Compound; Space group; System; measured; Theory; Result
Mg5ZnO6; P31m; +1% biaxial strain in the (10-10) plane; -; DFT-r2SCAN; average volume per atom 11.9 Å^3/atom
ferroelectric NbLiO3; R3c, no. 161; initial symmetry: Cc (No. 9); formation enthalpy = -1342 kJ/mol (rhombohedral, powder, 298 K, oxide melt solution calorimetry with thermochemical cycle); DFT-PBEsol; ΔH_f -2.68 eV/atom
ordered Hf0.75Zr0.25O2; Amm2, no. 38; -; -; r²SCAN+rVV10; average electron effective mass 0.90 m_0
hexagonal MoP; -; uniaxial ε_[11-20] = +1.6%, ε_⊥ = 0; -; DFT-r2SCAN; "N(E) within ~0.2 eV of E_F 0.398 states/eV per atom; avg. Fermi velocity v_F 6.117 10⁵ m/s"